Calculated properties

NiPtPb₂ in P-3m1; HSE06 (remark: without LO-TO splitting); maximum zone-center phonon frequency (no LO-TO splitting): 208 cm^-1
PtPd₃ in P-6m2; MS0; DOS within ~0.2 eV of EF: 1.825 states/eV per atom; mean carrier speed at the Fermi energy: 2.824 10⁵ m/s; E − E(Pm-3m): 36.43 meV/atom
Rb₂AcLaSe₄ in P2/m, with the lattice vectors of K₂AcLaSe₄; HSE06; computed direct band gap: 3.124 eV
TaAl in P-6m2; PBEsol; DOS within ~0.2 eV of EF: 0.491 states/eV per atom; mean carrier speed at the Fermi energy: 5.912 10⁵ m/s; shear modulus (VRH average): 96.41 GPa; Hill-averaged Young's modulus: 241.8 GPa; C11: 284.7 GPa; C12: 129.2 GPa
Sr₂Y₂AgAuSe₆ in Amm2; PET-OMAD-S (machine-learned potential); S-wave velocity of the polycrystalline material: 1.575 km/s; elastic Debye temperature θD: 181.5 K
Mo₂PtRh in P4/mmm; MS2; computed energy band gap: 0.00 eV
LiO₂Cl in Cmcm, external pressure of 2 GPa; G0W0+BSE; lowest direct exciton binding energy: 3.005 eV; n(589 nm) with excitonic effects: 1.641
Cd₂SnSiAs₄ in I-42m, uniaxially strained by +3.6% along [100]; MACE-MPA-0 (machine-learned potential) (remark: without LO-TO splitting); maximum zone-center phonon frequency (no LO-TO splitting): 321 cm^-1
BaMnGa₂Ge in P4/mmm, (100) biaxial strain, ε = -1.2%; MACE-MPA-0 (machine-learned potential); lowest optical-branch frequency at the BZ center (negative for an imaginary mode): 56.00 cm^-1
Ag₆TaNbS₈ in P-4m2; PBEsol; direction-averaged optical dielectric constant: 5.200; isotropically averaged refractive index n(λ → ∞): 2.280
NaGeN in P6₃mc; HSE06; computed energy band gap: 2.67 eV
NbSi₂ in Cmcm; LDA; DOS within ~0.2 eV of EF: 0.413 states/eV per atom
rock-salt PbTe in Fm-3m, +2.25% uniaxial strain along [110], other dimensions held; HSE06; computed energy band gap: 1.14 eV; vs measured: unstrained PbTe (Fm-3m): band gap 0.3 eV (298 K)
Hf2SnS4TeSe in Cm; vdW-DF-C09 (remark: doubtful: it includes the strain energy of another functional's geometry); ΔH_mix relative to Hf₂SnS₄Se₂ (Cm) and Hf₂SnS₄Te₂ (Cm): -10.17 meV/atom
rock salt SrO, uniaxially strained by +2.25% along [001]; SCAN; E(ε) − E(0): 5.029 meV/atom; uniaxial normal stress (compression negative): 3.264 GPa
In₂AlP₂N in P3m1; PBEsol; atomic volume: 20.1 Å³ per atom
Sc₃As₂S in Immm, external pressure of 20 GPa; LDA; atomic volume: 16.0 Å³ per atom
In2Ga2AsSb3 in Pmm2, +2% biaxial strain in the (100) plane; r²SCAN; lowest optical-branch frequency at the BZ center (negative for an imaginary mode): 42.24 cm^-1
CdSnAsSb in Cc; SevenNet-0 (machine-learned potential); atomic volume: 32.6 Å³ per atom
B2Al4N5As in P3m1; PET-OMAD-S (machine-learned potential); atomic volume: 10.8 Å³ per atom
BaLuPd₂Ga₂ in P-3m1; PET-MAD-S 1.6 (machine-learned potential) (remark: without LO-TO splitting); maximum zone-center phonon frequency (no LO-TO splitting): 174 cm^-1
YCo₃B₂ in P6/mmm, external pressure of 5 GPa; r²SCAN; lowest optical-branch frequency at the BZ center (negative for an imaginary mode): 174.0 cm^-1
TiTaNb₂Mo₄ in R-3m, with the lattice vectors of TiTaW₂Mo₄; r²SCAN; bulk resistivity at room temperature: 11.2 μΩ cm
CaB₂ZrS₃O₃ in P1; HSE06; elastic Debye temperature θD: 424.8 K
GaPSSe₃ in P1, (001) biaxial strain, ε = +1%; r²SCAN; lowest optical-branch frequency at the BZ center (negative for an imaginary mode): 59.88 cm^-1; direction-averaged optical dielectric constant: 5.993; isotropically averaged refractive index n(λ → ∞): 2.448
Ra₂ZnWO₆ in Fm-3m; r²SCAN; lowest optical-branch frequency at the BZ center (negative for an imaginary mode): 101.0 cm^-1
SrPd₂In in R-3m; PBEsol; bulk resistivity at room temperature: 9.7 μΩ cm
In₂Ga₃AlAs₆ in P-4m2; HSE06; computed direct band gap: 1.031 eV
ZrTiNi₆ in Cmmm; PBEsol; K0: 199 GPa
L12 VPt₃, uniaxially strained by -2% along [111]; LAK; atomic volume: 15.3 Å³ per atom; vs measured: unstrained VPt3 (Pm-3m): volume 14.59 Å³/atom (diffraction)
Li₂YBiTe₄ in P2/m; SCAN; directionally averaged hole effective mass (harmonic mean): 0.265 mₑ
BaSrF4 in P4/mmm, 1 + 1 superlattice; LDA; atomic volume: 16.8 Å³ per atom